Simulation summary

HSE06 gives Sr4MnSnO8 [P4/mmm] a computed least direct gap of 1.91 eV and a computed band gap with spin-orbit coupling of 1.91 eV.
HSE06 gives CsNaOs2O8 [P-3m1] a computed least direct gap of 1.55 eV.
r²SCAN+U gives LiVMoO4Cl [P21/m] a computed least direct gap of 1.25 eV.
HSE06 predicts that TiV₂Se₄ [C2/m, monoclinic] has a computed least direct gap of 0.69 eV.
HSE06 gives Zn(VO)₂(PO₄)₂ [Fdd2, orthorhombic] a computed least direct gap of 3.15 eV.
HSE06 gives K₂ZrTeO₆ [Fm-3m, cubic] a computed least direct gap of 4.19 eV, a computed band gap with spin-orbit coupling of 4.16 eV and a computed least direct gap with spin-orbit coupling of 4.20 eV.
HSE06 gives SrTe₂F₁₀ [C2/c, monoclinic] a computed least direct gap of 6.71 eV, a computed band gap with spin-orbit coupling of 6.46 eV and a computed least direct gap with spin-orbit coupling of 6.60 eV.
HSE06 gives Na2BiInTe4 [P2/m] a computed least direct gap of 0.97 eV, a computed band gap with spin-orbit coupling of 0.49 eV and a computed least direct gap with spin-orbit coupling of 0.78 eV.
HSE06 gives TmAgTe2 [P-421m] (remark: 4f levels left out) a computed least direct gap of 1.44 eV, a computed band gap with spin-orbit coupling of 1.34 eV and a computed least direct gap with spin-orbit coupling of 1.38 eV.
HSE06 gives C₁₄H₁₈N₄O₃ [P-1, triclinic] a computed least direct gap of 4.34 eV and a computed band gap with spin-orbit coupling of 4.31 eV.
r²SCAN+U gives BaCrV₂O₈ [P-3m1, trigonal] a computed least direct gap of 0.79 eV.
HSE06 predicts that HfCoRuAl [F-43m] has a computed least direct gap of 0.57 eV, a computed band gap with spin-orbit coupling of 0.55 eV and a computed least direct gap with spin-orbit coupling of 0.55 eV.
r²SCAN+U gives KCo₂ScF₈ [C2/m, monoclinic] a computed least direct gap of 4.24 eV.
HSE06 predicts that KTl₂In₃F₁₂ [R-3m, rhombohedral] has a computed least direct gap of 5.29 eV, a computed band gap with spin-orbit coupling of 5.10 eV and a computed least direct gap with spin-orbit coupling of 5.25 eV.
HSE06 predicts that C₁₄H₁₆ClNO₂ [P2₁, monoclinic] has a computed least direct gap of 5.37 eV and a computed band gap with spin-orbit coupling of 5.32 eV.
HSE06 predicts that BiAlCrO₆ [P4₂nm, tetragonal] has a computed least direct gap of 2.31 eV and a computed band gap with spin-orbit coupling of 2.12 eV.
HSE06 gives RbPuTe₂ [P6₃/mmc, hexagonal] a computed least direct gap of 1.87 eV.
HSE06 gives CsNiPaSe₃ [P2₁/m, monoclinic] a computed least direct gap of 1.25 eV.
HSE06 predicts that delta-CsPbI₃ [Pnma, orthorhombic] has a computed least direct gap of 3.25 eV, a computed band gap with spin-orbit coupling of 2.50 eV and a computed least direct gap with spin-orbit coupling of 2.53 eV.
HSE06 gives CaNiH₄ [Cmcm, orthorhombic] a computed least direct gap of 1.21 eV.
HSE06 predicts that MgMn₆Nb₄O₁₈ [P3, trigonal] has a computed least direct gap of 1.36 eV.
HSE06 predicts that tetragonal NaTaO3 [P4/mbm] has a computed least direct gap of 4.20 eV, a computed band gap with spin-orbit coupling of 3.66 eV and a computed least direct gap with spin-orbit coupling of 4.18 eV. In the lab, NaTaO3 (orthorhombic perovskite, Pnma) shows a band gap of 4.0 eV. In the lab, NaTaO3 (perovskite, Pnma) shows a band gap of 4.0 eV (powder, diffuse reflectance).
HSE06 gives Cs₃BeCl₅ [I4/mcm, tetragonal] a computed least direct gap of 6.70 eV and a computed band gap with spin-orbit coupling of 6.68 eV.
HSE06 gives 1111-type CaFeAsF a computed least direct gap of 1.12 eV.
HSE06 predicts that ScHfV₂O₆ [P1, triclinic] has a computed least direct gap of 1.78 eV and a computed band gap with spin-orbit coupling of 1.71 eV.
HSE06 gives Fr₂AuCl₄ [P4/mmm, tetragonal] a computed least direct gap of 1.82 eV and a computed band gap with spin-orbit coupling of 1.77 eV.
HSE06 predicts that PaVO5 [C2/c] has a computed least direct gap of 4.47 eV, a computed band gap with spin-orbit coupling of 4.29 eV and a computed least direct gap with spin-orbit coupling of 4.33 eV.
HSE06 gives AgScSe2 [P-3m1] a computed least direct gap of 2.20 eV, a computed band gap with spin-orbit coupling of 1.38 eV and a computed least direct gap with spin-orbit coupling of 2.18 eV.
GW (G0W0 from r²SCAN) predicts that InAsSe₃ [Cmc2₁, orthorhombic] has a computed least direct gap of 1.80 eV, a quasiparticle weight at valence top of 0.76, a quasiparticle weight at conduction bottom of 0.77, a computed band gap with spin-orbit coupling of 1.21 eV and a computed least direct gap with spin-orbit coupling of 1.67 eV.
HSE06 gives Ag₂CuCoO₄ [P2/m, monoclinic] a computed least direct gap of 1.87 eV.
r²SCAN+rVV10 predicts that C₂₂H₃₂N₈O₁₀PtS₄ [P-1, triclinic] has a computed least direct gap of 1.17 eV and a computed band gap with spin-orbit coupling of 1.06 eV.
HSE06 gives CmPSe₄ [P-1, triclinic] a computed least direct gap of 2.07 eV and a computed band gap with spin-orbit coupling of 2.02 eV.